* B6 La1 Ni12 in Cmc21, No. 36: r2SCANh Ni spin magnetic moment ms 0.09 Bohr magnetons
* δ-CsPbI3: r²SCAN lattice parameter a 10.671 Å, b-axis lattice constant 4.848 Å, length of lattice vector c 18.014 Å [measured: a = 10.455, b = 4.801, c = 17.773 Å (powder X-ray diffraction, on the paper's own axes)]
* Cr2GeC MAX phase: HSE06+D3 (remark: in its own antiferromagnetic order) magnetization M 0.00 μ_B/atom
* Ba5 In4 S7 Te4 in Imm2, No. 44: HSE06 lattice parameter a 4.396 Å, b-axis lattice constant 39.463 Å, length of lattice vector c 7.434 Å [measured: a = 4.376, b = 39.11, c = 7.345 Å (293 K, diffraction, on the paper's own axes)]